First-principles data

MoSnPt2S8 (C2/m) / PBEsol / electronic density of states near the Fermi level (within about 0.4 eV) 0.383 states/eV per atom / spin polarisation in the vicinity of the Fermi level 25.00 % / largest atomic spin magnetic moment 1.034 Bohr magnetons
AuIn (P3m1), -3% biaxial strain parallel to (0001) / PBE+D3 / electronic density of states near the Fermi level (within about 0.4 eV) 0.338 states/eV per atom
YMn3Hf3Ge6 (P6mm) / PBEsol / electronic density of states near the Fermi level (within about 0.4 eV) 0.636 states/eV per atom / spin polarisation in the vicinity of the Fermi level -0.54 % / largest atomic spin magnetic moment 1.993 Bohr magnetons
Nd2NiO4 (Fmmm) / PBEsol / electronic density of states near the Fermi level (within about 0.4 eV) 1.427 states/eV per atom / largest atomic spin magnetic moment 2.913 Bohr magnetons; vs measured: Nd2NiO4 (P42/ncm): ordered moment = 3.2 μB (for Nd, at 1.5 K, by neutron diffraction, on a polycrystal)
NaLiNi4O6 (P-3m1) / LDA / electronic density of states near the Fermi level (within about 0.4 eV) 0.776 states/eV per atom / spin polarisation in the vicinity of the Fermi level -7.20 % / largest atomic spin magnetic moment 0.842 Bohr magnetons
ordered ReSe1.25Te0.75 (P3m1), constrained to the W4Se5Te3 lattice / PBE+D3(BJ) / electronic density of states near the Fermi level (within about 0.4 eV) 0.820 states/eV per atom / spin polarisation in the vicinity of the Fermi level 8.68 %
YCo6Ge6 (P6/mmm), constrained to the ScCo6Ge6 lattice / PBE / electronic density of states near the Fermi level (within about 0.4 eV) 0.697 states/eV per atom
CrGa4 (Im-3m) / PBE+rVV10L / electronic density of states near the Fermi level (within about 0.4 eV) 0.143 states/eV per atom
ordered Ta0.5Nb0.5W (C2/m), C2/m ordered phase, 67% dissimilar pairs / r²SCAN / electronic density of states near the Fermi level (within about 0.4 eV) 0.655 states/eV per atom
MgCuZn4O6 (P3m1), +1.5% biaxial strain parallel to (0001) / PBE (remark: doubtful: the average over energy may be far from the value at the Fermi level itself, and can even change the other way) / electronic density of states near the Fermi level (within about 0.4 eV) 0.247 states/eV per atom
Fe7Rh4Ni3 (Pm), on the lattice of Fe7Co4Ni3 / PBE / electronic density of states near the Fermi level (within about 0.4 eV) 1.061 states/eV per atom / spin polarisation in the vicinity of the Fermi level 10.19 % / largest atomic spin magnetic moment 2.381 Bohr magnetons
W2Mo2GeSi7 (P4mm), +1.2% biaxial strain parallel to (001) / PBE / electronic density of states near the Fermi level (within about 0.4 eV) 0.137 states/eV per atom / strain energy 5.532 meV per atom / avg. in-plane stress (+ = tension) 5.352 GPa
ordered W0.75Mo0.25Si2 (C2/m), 2.5 GPa / revTPSS / electronic density of states near the Fermi level (within about 0.4 eV) 0.115 states/eV per atom
TaPt4S10 (C2/m), (100) in-plane biaxial strain of -3%, no out-of-plane cell relaxation / vdW-DF-cx (remark: doubtful) / electronic density of states near the Fermi level (within about 0.4 eV) 0.263 states/eV per atom
RuCoNi2Si8 (P2/m), -2% biaxial strain parallel to (001) / r²SCAN / electronic density of states near the Fermi level (within about 0.4 eV) 0.230 states/eV per atom / strain energy 11.07 meV per atom / avg. in-plane stress (+ = tension) -6.722 GPa
Ge6SiC5 (Cm), at 8 GPa / vdW-DF-cx / electronic density of states near the Fermi level (within about 0.4 eV) 0.180 states/eV per atom